DFT results

At the DFT (PBE) level, the (10-10) surface of wurtzite HgTe (P63mc) (4.0 Å film) shows a conduction band minimum below the vacuum level of 4.0 eV. As measured, HgTe (F-43m) has an electron affinity of 5.5 eV. At the r2SCAN meta-GGA level, a (0001)-oriented surface of hexagonal Al1 Zr3 (P63/mmc) (10.0 Å thick) shows a mean nearest-neighbor separation of 2.981 angstrom, a film thickness (nucleus to nucleus) of 7.455 angstrom and a shortest interatomic distance of 2.978 angstrom. At the DFT (PBE) level, YCl3 (C2/m) shows a calculated smallest direct gap of 4.624 eV. At the PBEsol+D3 level, a (11-20)-oriented surface of rhombohedral ordered Hg0.4Zn0.6S0.8Se0.2 (R3m) (4.0 Å thick) shows an ionization potential of 5.9 eV. According to DFT-LDA, rock-salt cesium bromide has a bulk modulus B of 18 GPa. When CsBr (CsCl type, Pm-3m) is measured, the bulk modulus is 15.5 GPa (mean cation polyhedral modulus, equals crystal's by symmetry). At the DFT (PBEsol) level, a (1 1 1)-oriented surface of platinum (20.5 Å thick) shows a surface energy per unit area of 1.9 J m⁻². Experiment gives Pt (Fm-3m) a mean surface energy of 2.28 J/m² (polycrystal). According to DFT (PBE), a Sb dopant on a Ti site (site 2 of 2) in trigonal ordered Hf0.2Ti0.8Se2 (P-3m1) (1 out of 12) (remark: doubtful: it includes the strain energy of another functional's geometry) has a substitutional energy of 3.3 eV. At the DFT (PBE) level, a sheet of RuFeCl6 (R3) (2 layers) shows a work function of 6.3 eV. According to SevenNet-l3i5 (machine-learned potential), a (1 0 0)-oriented surface of tetragonal O4 Ti1 V1 (P-421m) (4.6 Å thick) has a surface energy per unit area of 0.7 J m⁻². At the DFT (PBE) level, the (001) surface of ScGe (Cmcm) (5.6 Å film) shows a work function of 3.6 eV. At the optB88-vdW level, a (0 1 0)-oriented surface of monoclinic ordered Hf0.5Ti0.5NbC2 (C2/m) (6.3 Å thick) shows a work function of 4.1 eV. According to revTPSS, bulk Janus 3R-MoSSe has a calculated electronic band gap of 0.7 eV. Experimentally, MoSSe (Janus 1H monolayer, P3m1) has an optical gap of 1.75 eV (monolayer, 77 K, photoluminescence). According to r2SCAN meta-GGA, MgZn5O6 (Cm) has a calculated electronic band gap of 1.5 eV. At the DFT-LDA level, a (0 0 1)-oriented surface of sanmartinite (zinc tungstate) (10.0 Å thick) shows an ionization potential of 8.1 eV. According to r2SCAN+rVV10, Ta3WMo3 (R3m) (under -2.25% of biaxial strain in the (0001) plane) has a DOS within ~0.4 eV of E_F of 0.469 states/eV per atom. According to DFT (PBEsol), a neutral native F interstitial in tetragonal F1 Li4 N1 (I41/a) (24 atoms per supercell) has a greatest distance moved by any host atom of 0.701 angstrom. At the r2SCAN meta-GGA level, a (1 0 0)-oriented surface of laurionite-type HPbOBr (3.6 Å thick) shows an ionization potential of 6.2 eV. According to SevenNet-l3i5+D3(BJ) (machine-learned potential), AlInPO5 (P1) has an E_f of -2.3 eV atom⁻¹. According to DFT (PBEsol), MoIr (R-3m) has a DOS within ~0.2 eV of E_F of 0.793 states/eV per atom and an avg. Fermi velocity v_F of 6.360 10⁵ m/s. According to DFT (PBEsol), a (1 1 0)-oriented surface of cubic Eu1 Zn3 (Fm-3m) (7.0 Å thick) has a highest spin moment of any atom of 6.605 Bohr magnetons. At the DFT (PBEsol) level, monoclinic ordered Bi2S1.5Te1.5 (Cm) shows a shortest interatomic distance of 2.750 angstrom. At the DFT (PBE) level, a neutral Ti vacancy (site 1 of 3) in Ti4Mo4C5 (Cm) (26-atom cell) shows a DOS within ~0.4 eV of E_F of 0.557 states/eV per atom. At the DFT (PBEsol) level, a (11-20)-oriented surface of rhombohedral Ge1 Pb4 Se1 Te4 (R3m) (4.4 Å thick) shows a surface energy per unit area of 0.3 J m⁻². At the r2SCAN meta-GGA level, a neutral Ti vacancy (site 1 of 2) in monoclinic Ba2 O9 Sr1 Ti3 (Pm) (30 atoms per supercell) shows an average displacement of first-nearest-neighbor atoms away from the defect site of 0.175 angstrom and a greatest distance moved by any host atom of 0.417 angstrom. At the EAM (force field) level, a (11-20)-oriented surface of rhombohedral Ag1 Al2 Ni1 (R-3m) (8.4 Å thick) shows a surface energy per unit area of 1.2 J m⁻². According to DFT-LDA, the (101) surface of ZrGeSb (P4/nmm) (10.4 Å film) has a DOS within ~0.2 eV of E_F of 0.347 states/eV per atom. According to PET-OMat-S (machine-learned potential), neutral In on the Al site in orthorhombic ordered Sc0.5Al0.25In0.25N (Pmm2) (32-atom supercell, -1.6% in-plane biaxial strain, (001)-oriented in the ordered crystal's frame, pure-element reservoirs) has a defect formation enthalpy ΔH_f of 2.9 eV. At the DFT-LDA level, a (0 1 0)-oriented surface of monoclinic ordered Na0.5Li0.5TiO2 (C2/m) (5.8 Å thick) shows a work function of 2.6 eV. According to DFT-LDA, a (1 0 0)-oriented surface of orthorhombic Al1 In2 N3 (Cmc21) (15.4 Å thick) (remark: doubtful: it includes the strain energy of another functional's geometry) has a surface energy per unit area of 1.8 J m⁻². According to HSE06@PBE, a (1 0 0)-oriented surface of ferroelectric orthorhombic hafnia (5.3 Å thick) has an ionization potential of 8.5 eV. At the RPBE level, monoclinic Ge5 Mo1 Si1 W2 (C2) (remark: doubtful: it includes the strain energy of another functional's geometry) shows an E_f of 0.1 eV atom⁻¹. At the r2SCAN meta-GGA level, a neutral Al vacancy (site 1 of 3) in monoclinic Al3 Ga2 N6 Sc1 (Cm) (36-atom host supercell, chemical potentials taken from the elemental phases) (remark: doubtful: it includes the strain energy of another functional's geometry) shows a defect formation enthalpy ΔH_f of 9.5 eV.